Computed values

formula, space group, case, method, remark, result, lab value
Sr2IrNiO6, "I4/m, #87", pressure: 8 GPa, GGA-PBE, -, electronic density of states at the Fermi level N(E_F) 0.159 states/eV per atom; maximum spin magnetic moment on a single atom 1.659 Bohr magnetons, -
hexagonal BaCl2, -, -, PBE+D3(BJ), without LO-TO splitting, highest optical phonon frequency at Γ 220 cm^-1, -
α-Si3N4, P31c, "+1.5% biaxial strain in the (0001) plane, other dimensions held", GGA-PBEsol, -, theoretical band-gap energy 4.33 eV, "unstrained Si3N4 (P31c): optical gap 5.6 eV (powder, diffuse reflectance edge)"
Cs2ZrF4Br2, "P4/mmm, #123", uniaxially strained by -1% along [001], DFT-LDA, doubtful: it includes the strain energy of another functional's geometry, E_strained − E_unstrained -2.369 meV per atom, -